evGW0 predicts that orthorhombic magnesium germanium nitride has a theoretical VBM–CBM gap of 4.87 eV. In the lab, MgGeN2 (Pna21) shows a band gap of 4.28 eV (film, optical transmittance).